According to DD-RSH-CAM+SOC, arsenic incorporated on the antimony sublattice (As(Sb)) in orthorhombic ordered GaP0.75Sb0.25 (#38) (1 of 4 replaced) has a calculated largest Eg near the Fermi energy of 1.046 eV and a calculated energy gap between occupied and unoccupied states of 1.046 eV.
According to HSE06, cadmium incorporated on the niobium sublattice (Cd(Nb)) in rhombohedral NbKO3 (#160) (1 of 7 replaced) has a calculated largest Eg near the Fermi energy of 3.222 eV, a calculated energy gap between occupied and unoccupied states of 0.766 eV, a net spin magnetic moment per cell of 3 μ_B and a max. atomic spin moment ms of 0.651 μ_B.
According to r2SCAN, chlorine incorporated on the sulfur sublattice (Cl(S)) in triclinic SnZnCu2SSe3 (#1) (1 of 4 replaced) has a calculated largest Eg near the Fermi energy of 0.414 eV and a calculated energy gap between occupied and unoccupied states of 0.000 eV. Experimentally, Cu2ZnSn(S0.25Se0.75)4 (alloy, kesterite, I-4) has an optical gap of 1.1 eV (film, solar cell absorber, S/(S+Se) ratio by EDS, external quantum efficiency).
According to HSE06, arsenic incorporated on the niobium sublattice (As(Nb)) in fergusonite NbYO4 (1 of 4 replaced) has a calculated largest Eg near the Fermi energy of 5.638 eV and a calculated energy gap between occupied and unoccupied states of 5.638 eV. Experiment gives undoped NbYO4 (monoclinic fergusonite, C2/c) a band gap of 4.56 eV (powder, 300 K, diffuse reflectance).
According to optPBE-vdW, sulfur incorporated on the tellurium sublattice (S(Te)) in stannite-type ZnCu2SiTe4 (1 of 16 replaced) has a calculated largest Eg near the Fermi energy of 0.247 eV and a calculated energy gap between occupied and unoccupied states of 0.247 eV. Experimentally, undoped ZnCu2SiTe4 (stannite, I-42m) has a band gap of 1.47 eV (300 K, direct).
According to HSE06, tin incorporated on the aluminum sublattice (Sn(Al)) (site 1 of 2) in monoclinic ordered In0.6Al0.4P (#8) (1 of 6 replaced) (remark: doubtful: the k-mesh, or the interpolation on it, may be too coarse) has a calculated largest Eg near the Fermi energy of 0.869 eV, a net spin magnetic moment per cell of 1 μ_B and a max. atomic spin moment ms of 0.160 μ_B. Experiment gives In0.6Al0.4P (alloy, P63mc) a band gap of 2.23 eV (nanostructure, 300 K, photoluminescence).
At the HSE06+D3(BJ) level, bromine incorporated on the selenium sublattice (Br(Se)) in rhombohedral Po2Bi2Se (#166) (1 of 7 replaced) shows a calculated largest Eg near the Fermi energy of 0.201 eV and a calculated energy gap between occupied and unoccupied states of 0.000 eV.
At the HSE06 level, tin incorporated on the arsenic sublattice (Sn(As)) in rhombohedral Cu3Fr3As2 (#166) (1 of 8 replaced) (remark: doubtful) shows a calculated largest Eg near the Fermi energy of 0.528 eV.
At the HSEsol level, rhombohedral Al6C3N2 (#166) shows a calculated largest Eg near the Fermi energy of 0.359 eV and a calculated energy gap between occupied and unoccupied states of 0.359 eV.
According to HSE06, Pb substituting for Sn in SnSi2Ge3 (Cc) (1 in 6) has a calculated largest Eg near the Fermi energy of 0.887 eV and a calculated energy gap between occupied and unoccupied states of 0.887 eV.
At the LAK level, carbon incorporated on the lead sublattice (C(Pb)) in alpha-PbO2 (1 of 8 replaced) shows a calculated largest Eg near the Fermi energy of 0.267 eV and a calculated energy gap between occupied and unoccupied states of 0.028 eV. As measured, undoped PbO2 (β, P42/mnm) has an optical gap of 1.7 eV.
According to HSE06, a neutral Al vacancy in Al2S2Se (I41md) (40-atom cell) has a calculated largest Eg near the Fermi energy of 1.641 eV, a calculated energy gap between occupied and unoccupied states of 1.641 eV, a net spin magnetic moment per cell of 1 μ_B and a max. atomic spin moment ms of 0.335 μ_B.
At the HSE06 level, chromium incorporated on the manganese sublattice (Cr(Mn)) in triclinic PdMnO4 (#2) (1 of 6 replaced) (remark: doubtful: the cell isn't fully relaxed) shows a calculated largest Eg near the Fermi energy of 1.135 eV, a calculated energy gap between occupied and unoccupied states of 1.135 eV, a net spin magnetic moment per cell of 1 μ_B and a max. atomic spin moment ms of 2.660 μ_B.
According to HSE06, tetragonal SiS2 (#122) has a calculated largest Eg near the Fermi energy of 4.297 eV and a calculated energy gap between occupied and unoccupied states of 4.297 eV.
According to HSE06+D3(BJ), trigonal ordered SnS0.5Se1.5 (#156) has a calculated largest Eg near the Fermi energy of 1.252 eV and a calculated energy gap between occupied and unoccupied states of 1.252 eV.
At the HSE06 level, potassium incorporated on the lanthanum sublattice (K(La)) in cubic InCu4La (#216) (1 of 4 replaced) shows a calculated largest Eg near the Fermi energy of 0.222 eV and a calculated energy gap between occupied and unoccupied states of 0.000 eV.
According to HSE12s, a neutral mercury antisite on the selenium site (Hg(Se)) (next to 3 Cd and 1 Hg) in triclinic Hg2Cd2PbSe5 (#1) (simulation box of 30 atoms) has a calculated largest Eg near the Fermi energy of 1.335 eV and a calculated energy gap between occupied and unoccupied states of 1.335 eV.
At the M08-HX level, a neutral Sn vacancy (site 2 of 3) in Sn3GeO5 (P21) (36-atom cell) shows a calculated largest Eg near the Fermi energy of 4.495 eV and a calculated energy gap between occupied and unoccupied states of 4.495 eV.
According to HSE06, rhombohedral SnSc2MgO6 (#146) has a calculated largest Eg near the Fermi energy of 5.630 eV and a calculated energy gap between occupied and unoccupied states of 5.630 eV.
At the HSE06 level, a neutral Cs vacancy in CsCrTe2 (R3m) (28-atom cell) shows a calculated largest Eg near the Fermi energy of 0.779 eV, a calculated energy gap between occupied and unoccupied states of 0.000 eV, a net spin magnetic moment per cell of 20 μ_B and a max. atomic spin moment ms of 3.467 μ_B.
According to DD-r²SCANH, a neutral manganese monovacancy (V(Mn)) in monoclinic MnLi2F5 (#15) (simulation box of 32 atoms) has a calculated largest Eg near the Fermi energy of 5.222 eV, a calculated energy gap between occupied and unoccupied states of 5.222 eV, a net spin magnetic moment per cell of 3 μ_B and a max. atomic spin moment ms of 2.729 μ_B.
At the vdW-DF-cx level, ZnTiSiO5 (Cc) shows a calculated largest Eg near the Fermi energy of 3.152 eV and a calculated energy gap between occupied and unoccupied states of 3.152 eV.
At the r2SCAN level, trigonal Sn2MnBa3O9 (#164) shows a calculated largest Eg near the Fermi energy of 1.157 eV and a calculated energy gap between occupied and unoccupied states of 1.157 eV.
According to PBEsol, cadmium incorporated on the indium sublattice (Cd(In)) in cubic HInO2 (#198) (1 of 8 replaced) has a calculated largest Eg near the Fermi energy of 1.538 eV and a calculated energy gap between occupied and unoccupied states of 0.000 eV. When undoped HInO2 (phase not stated) is measured, the band gap is 3.7 eV.
According to DD-r²SCANH, tetragonal AlZn2AgTe4 (#121) has a calculated largest Eg near the Fermi energy of 2.131 eV and a calculated energy gap between occupied and unoccupied states of 2.131 eV.
At the HSEsol level, ruthenium incorporated on the arsenic sublattice (Ru(As)) (6-fold site) in monoclinic As2Se3 (#12) (1 of 12 replaced) (remark: doubtful) shows a calculated largest Eg near the Fermi energy of 0.654 eV, a calculated energy gap between occupied and unoccupied states of 0.654 eV, a net spin magnetic moment per cell of 1 μ_B and a max. atomic spin moment ms of 0.596 μ_B. Experiment gives undoped As2Se3 (amorphous) an optical gap of 1.76 eV (300 K, liquid quenched).
According to HSE06, a neutral Rb interstitial in Rb2CdSn (Cmcm) (32-atom cell) has a calculated largest Eg near the Fermi energy of 0.318 eV and a max. atomic spin moment ms of 0.016 μ_B.
At the HSE06 level, Cs2Cd2SPo2 (C2/m) shows a calculated largest Eg near the Fermi energy of 1.745 eV and a calculated energy gap between occupied and unoccupied states of 1.745 eV.
At the r²SCAN0 level, a neutral magnesium monovacancy (V(Mg)) (site 2 of 3) in monoclinic Mg3S2Se (#9) (simulation box of 72 atoms) shows a calculated largest Eg near the Fermi energy of 2.822 eV, a net spin magnetic moment per cell of 2 μ_B and a max. atomic spin moment ms of 0.489 μ_B.
At the BLYP+D3(BJ) level, a neutral P vacancy in Al3N2P (I-4m2) (54-atom cell) shows a calculated largest Eg near the Fermi energy of 0.838 eV and a calculated energy gap between occupied and unoccupied states of 0.000 eV.
At the r²SCAN+D3(BJ) level, chlorine incorporated on the nitrogen sublattice (Cl(N)) (site 2 of 2) in orthorhombic AgC4N3 (#46) (1 of 12 replaced) shows a calculated largest Eg near the Fermi energy of 1.945 eV and a calculated energy gap between occupied and unoccupied states of 1.945 eV.
At the DD-r²SCANH level, hexagonal GaYO3 (#185) shows a calculated largest Eg near the Fermi energy of 5.895 eV and a calculated energy gap between occupied and unoccupied states of 5.895 eV.